DFT results

r2SCAN meta-GGA gives W2GeSi3 (C2) a near-Fermi-level density of states (DOS, window half-width ≈ 0.2 eV) of 0.308 states/eV per atom, an intraband plasma frequency ωp (isotropic average) of 2.922 eV and a product of resistivity and electron mean free path, averaged over directions of 25.48 10⁻¹⁶ Ω m². DFT (PBEsol) predicts that Y3AgAu2Cu3In3 (Imm2) has a calculated bandgap energy of 0.00 eV. HSE06 hybrid DFT predicts that CaTiIr2Ge (I-4m2) has a K0 of 146 GPa. vdW-DF2 predicts that Cs2AuI (R-3m) has a Voigt–Reuss–Hill shear modulus of 4.53 GPa, a polycrystalline Young's modulus (Hill) of 11.77 GPa, a C11 of 15.71 GPa, a C12 of 5.22 GPa and a C13 of 8.42 GPa. r2SCAN meta-GGA gives TiAs (P63/mmc) (+1.5% uniaxial strain along [11-20]) a mean strain normal to the load axis of -0.406 %. DFT (PBEsol) predicts that the yttrium gallium nitride YGa3N4 (I-42m) has a volume of 12.8 Å³/atom. r2SCAN meta-GGA predicts that Sr4PbO5 (I4) has a lowest Γ-point phonon frequency excluding acoustic modes (imaginary reported as negative) of 64.51 1/cm. PET-OMAD-S (machine-learned potential) gives CaZnSn (P4/nmm) a ΔEf of -0.51 eV atom⁻¹. N12-SX predicts that Hf2TiSe3Te3 (P3m1) (P = 2 GPa) has a near-Fermi-level density of states (DOS, window half-width ≈ 0.2 eV) of 0.169 states/eV per atom. Measurements on CdGeAs2 (I-42d) find a bulk modulus of 69.9 GPa (from the measured elastic constants of Hailing et al. 1982). r2SCAN meta-GGA gives CdGeAs2 (P-4m2) a K0 of 60 GPa. WC gives the potassium gold selenide KAuSe2 (P4/mbm) ((100) plane strained biaxially by -2%) a calculated bandgap energy of 0.83 eV. HSE06 hybrid DFT predicts that Cd2GeSiSb4 (I-4) (at 3 GPa) has a calculated minimum direct energy gap of 0.797 eV. MACE-MPA-0 (machine-learned potential) gives BaMgAl3 intermetallic (F222) an ω_max(Γ) of the simulation cell of 292.0 1/cm. DFT (PBEsol) gives the rubidium potassium lithium selenide RbKLi2Se2 (P4mm) ((110) plane strained biaxially by +3%) a volume of 26.1 Å³/atom. PET-MAD-S 1.6 (machine-learned potential) predicts that the barium strontium telluride BaSr3Te4 (Cmmm) has a volume of 39.0 Å³/atom. PET-MAD-S 1.6+D3(BJ) (machine-learned potential) predicts that In3Ga3P4As2 (P3m1) (remark: without LO-TO splitting) has a highest-frequency Γ mode without LO–TO splitting of 377 1/cm.